Calculated properties

Task: estimate the HSE06@PBE result for the (100) surface plane of tetragonal GaPO4 in #82 (7.5 Å thick film).
Answer: E_vac − E_CBM 4.97 eV

Task: estimate the BLYP result for the (10-10) surface plane of 2H-AlN (8.1 Å thick film).
Answer: E_vac − E_CBM 2.53 eV
Experiment gives AlN (P63mc) an electron affinity of 1.9 eV.

Task: estimate the PBE result for a 2D sheet of trigonal WSSe in #156 (3-layer-thick film) (remark: doubtful).
Answer: E_vac − E_CBM 3.91 eV

Task: estimate the HSE06@PBE result for a 2D sheet of rhombohedral CdGeCl6 in #146 (2-layer-thick film) (remark: doubtful).
Answer: E_vac − E_CBM 4.95 eV

Task: estimate the HSE06@PBE result for the (010) surface plane of orthorhombic Ge2N2O in #36 (11.6 Å thick film).
Answer: E_vac − E_CBM 4.32 eV

Q: What does HSE06 give for a 2D sheet of Sb2SeTe2 (remark: doubtful)?
A: The E_vac − E_CBM is 4.17 eV.

Q: What does PBEsol+D3 give for a 2D sheet of monoclinic In2GaSe2S in #8 (thickness 1 layer) (remark: doubtful)?
A: The E_vac − E_CBM is 4.21 eV.

Q: What does LAK give for a 2D sheet of orthorhombic WMoS4 in #51 (3-layer-thick film)?
A: The E_vac − E_CBM is 4.26 eV.

Task: estimate the PBEsol result for the (010) surface of BiSeI in Pnma (4.2 Å film).
Answer: E_vac − E_CBM 4.20 eV
Experiment gives BiSeI (Pnma) an electron affinity of 4.1 eV (film, UPS ionisation energy minus the measured optical gap).

Task: estimate the HSE06+D3(BJ) result for the (111) surface plane of Cs2SnI6 double perovskite (20.0 Å thick film).
Answer: E_vac − E_CBM 5.33 eV

Q: What does PBEsol give for the (001) surface plane of scheelite CaWO4 (5.8 Å thick film)?
A: The E_vac − E_CBM is 3.24 eV.

Q: What does PBE+D3(BJ) give for a 2D sheet of monoclinic Li2Mo6P3Cl3 in #6 (thickness 1 layer) (remark: doubtful)?
A: The E_vac − E_CBM is 3.85 eV.